Computed values

With HSE06, we obtain for Ga2CuAgTe3Se (Cm) a computed band gap of 0.5 eV. Calculations on silver nickelate (AgNiO2) (C2/c) with MS-PBEl yield a magnetization M of 0.2 Bohr magnetons per atom. Calculations on an atomically thin sheet of tungsten disulfide (WS2) (-1% biaxial strain in its plane) with PBEsol yield a strain energy of 3.673 meV/atom and an average in-plane stress (tensile positive) of -1.942 N/m. With r2SCAN, we obtain for Ti8Ge (I4/mmm) (+2% uniaxial strain along [110]) a mean atomic volume of 17 Å³ per atom. Calculations on Pt2Hf2S3Se5 (P3m1) (at 2 GPa) with HSE12s yield a computed direct gap E_g,dir of 1.462 eV. With r2SCAN-L, we obtain for InBa2SbO6 (P4/mmm) (remark: doubtful: the gap is so narrow that the bands may be crossed or inverted) a computed band gap of 0.1 eV. With PET-OMat-S (machine-learned potential), we obtain for Hg6S4SeTe (P3m1) a mean atomic volume of 29 Å³ per atom. Calculations on Mg2HgCdSe4 (P3m1) with PBEsol+D3 yield a computed band gap of 0.8 eV. Calculations on Ca2SrBaS8 (P422) with SevenNet-l3i5 (machine-learned potential) yield a mean atomic volume of 24 Å³ per atom. Calculations on MnGaCu2Se4 (I-42m) with AM05 (remark: doubtful: it includes the strain energy of another functional's geometry) yield a heat of formation of -0.3 eV per atom. Calculations on Cu3Ni (P63/mmc) with RPA@r2SCAN yield a heat of formation of 0.0 eV per atom. With SevenNet-0 (machine-learned potential), we obtain for 1T-TaS2 (P-3m1) (remark: doubtful: it includes the strain energy of another functional's geometry) a heat of formation of -1.0 eV per atom. Measurements on TaS2 (P63/mmc) find a formation enthalpy of -354 kJ/mol (powder, Kubaschewski's thermochemical tables). With LDA, we obtain for CuMg2 (P4/mmm) an electronic DOS in a window of about ±0.2 eV centered on the Fermi energy of 0.371 states/eV per atom, a Fermi-surface average of v_F of 9.273 10⁵ m/s and a ΔE relative to P-3m1 of -67.13 meV/atom. Calculations on RhCoFeV (Pmmm) with WC yield an electronic DOS in a window of about ±0.2 eV centered on the Fermi energy of 0.836 states/eV per atom, a Fermi-surface average of v_F of 3.392 10⁵ m/s, a spin polarization around the Fermi energy of -10.66 % and a max. atomic spin moment m_s of 1.542 μ_B. With r2SCAN, we obtain for CoRh3Bi4P4 (P1) a heat of formation of -0.4 eV per atom. With N12, we obtain for AlVSrS4 (P4/nbm) a magnetization M of 0.3 Bohr magnetons per atom. With PBEsol, we obtain for Ir4Ta4CaBa3 (I4mm) (+2.4% uniaxial strain along [100]) a mean atomic volume of 26 Å³ per atom. With PBEsol, we obtain for Ti3CoS6 (R-3) an electronic DOS in a window of about ±0.2 eV centered on the Fermi energy of 0.477 states/eV per atom. Calculations on BaZrN2 (P4/nmm) (+3% uniaxial strain along [001]) with r2SCAN yield an electron effective mass of 0.34 m_e. With r2SCAN, we obtain for NbMoAs4 (P2/m) (+2.25% shear strain between [010] and [001]) a computed band gap of 0.0 eV. Calculations on Ga3Al3S6TeSe2 (Cm) (+1% biaxial strain in the (001) plane) with r2SCAN yield a mean atomic volume of 24 Å³ per atom. Calculations on BaAgPTe4 (I-4) with HSE06 yield a computed band gap of 1.2 eV. Calculations on GaAsS4 (I-4) with r2SCAN yield an electron effective mass of 0.85 m_e. Calculations on In4Al2PAs5 (P3m1) with PBEsol yield a heat of formation of -0.3 eV per atom.